Computed values

Compound, Symmetry, System, lab value, Method, Volume per atom [Å3/atom]
hcp Y, P6₃/mmc, -, volume = 33.01 Å³/atom (diffraction), r2SCAN meta-GGA, 33.4
CdPbSe₂, P4̄m2, -, -, DFT (PBEsol), 33.3
rock-salt CaTe, Fm-3m, -, volume = 31.93 Å³/atom (diffraction), TPSS, 32.6
InN, F4̄3m, -, InN (P63mc): volume = 15.39 Å³/atom (diffraction), r2SCAN meta-GGA, 15.7
rutile RuO₂, -, -, volume = 10.46 Å³/atom (diffraction), DFT (PBE), 10.6
Na₂Zn, I4/mcm, -, -, optB88-vdW, 25.2
AsB₃N₄, P4̄3m, -, -, PET-OMat-S (machine-learned potential), 7.8
Pt2Mo-type VNi₂, Immm, -, volume = 11.57 Å³/atom (diffraction), DFT (PBEsol), 11.0
zeta′-Au₅Sn, -, -, volume = 17.88 Å³/atom (diffraction), DFT (PBEsol), 17.9
RhO2, P42/mnm, at 6 GPa, -, MACE-MPA-0 (machine-learned potential), 10.6
Al₂BAs₃, I4̄m2, -, -, DFT-LDA, 19.2
fluorite-type AuGa₂, -, -1.2% uniaxial strain along [001], unstrained AuGa2 (Fm-3m): volume = 18.57 Å³/atom (diffraction), WC, 19.0
zircon-type ZrSiO₄, -, at 5 GPa, ZrSiO4 (I41/amd) at ambient pressure: volume = 10.95 Å³/atom (diffraction), rigid-ion Morse (force field), 10.7
rock-salt TiC, Fm-3m, +1.6% biaxial strain in the (001) plane, unstrained TiC (Fm-3m): volume = 10.13 Å³/atom (diffraction), PET-OMat-S (machine-learned potential), 10.4
rosiaite-type PbSb₂O₆, -, at 6 GPa, PbSb2O6 (P-31m) at ambient pressure: volume = 14.54 Å³/atom (diffraction), vdW-DF-cx, 14.2
Sn₂Cu, P3̄m1, -, -, r2SCAN meta-GGA, 21.9